First-principles data

DFT (LDA) gives ε-Ag3Sn a volume of 17.5 Å³/atom. Experimentally, it has a volume of 18.49 Å³/atom (diffraction).